r2SCANh gives A15 AuNb₃ a spin moment of niobium of 0.29 μB.

optB86b-vdW predicts that gillespite (FeBaSi₄O₁₀) has an isotropic shear modulus of 24.9 GPa, a Young's modulus of a randomly oriented polycrystal of 68.0 GPa, an orientation-averaged Poisson's ratio of 0.366, an elastic tensor component C11 of 138 GPa, an elastic tensor component C12 of 94.4 GPa and an elastic tensor component C13 of 60.0 GPa.

r2SCAN+rVV10 gives Hg₃Bi₂S₂Cl₈ [C2/m, #12] a mean atomic volume of 26.5 Å3/atom. As measured, Hg3Bi2S2Cl8 (C2/m) has a volume of 26.40 Å³/atom (293 K, diffraction).

revPBE predicts that zinc-blende ZnS has a static k value of 9.6. Experiment gives it a static permittivity of 8.9 (300 K, oscillator fit to infrared reflectivity).

PBEsol predicts that filled skutterudite Fe₄LaSb₁₂ has an elastic tensor component C33 of 215 GPa, an elastic tensor component C44 of 49.8 GPa and an elastic tensor component C66 of 49.8 GPa.

RPBE gives rock-salt tantalum monocarbide [Fm3̄m, #225] an isotropic shear modulus of 213 GPa, a Young's modulus of a randomly oriented polycrystal of 521 GPa, an orientation-averaged Poisson's ratio of 0.224, an elastic tensor component C11 of 696 GPa, an elastic tensor component C12 of 123 GPa and an elastic tensor component C13 of 123 GPa. In experiments on it, the shear modulus is 221 GPa, the Young's modulus is 560 GPa, the Poisson's ratio is 0.24 (298 K), the C11 is 550 GPa (B1, single crystal, neutron data) and the C12 is 150 GPa (B1, single crystal, neutron data).

r2SCAN0 predicts that D03 triiron silicide has a ΔHf of -0.12 eV per atom. In experiments on it, the formation enthalpy is -81 kJ/mol.

vdW-DF-cx predicts that stibnite antimony(III) sulfide [Pnma, #62] has a bulk modulus B of 33 GPa. Experiment gives it a bulk modulus of 26.9 GPa (pressure-volume equation of state).

optB88-vdW predicts that Ni3V2O8 [Cmce] has an a of 5.899 angstrom, a b lattice parameter of 11.435 angstrom and a c-axis lattice parameter of 8.216 angstrom. In experiments on it, a = 5.932, b = 11.385, c = 8.239 Å (powder, 299 K, X-ray diffraction, on the paper's own axes).

PBE gives cubic Laves phase Rh₂La a mean atomic volume of 19.0 Å3/atom. In experiments on it, the volume is 18.49 Å³/atom (diffraction).

r2SCAN+D4 predicts that YAG (yttrium aluminum garnet) [Ia3̄d, #230] (remark: without LO-TO splitting) has a highest optical phonon frequency at Γ of 874 cm^-1. As measured, Y3Al5O12 (Ia-3d) has a highest zone-centre phonon of 857 cm⁻¹ (garnet, powder, 300 K, Raman spectroscopy).

HSE06+D3 gives A15 AlMo₃ [Pm3̄n, #223] a ΔHf of -0.27 eV per atom.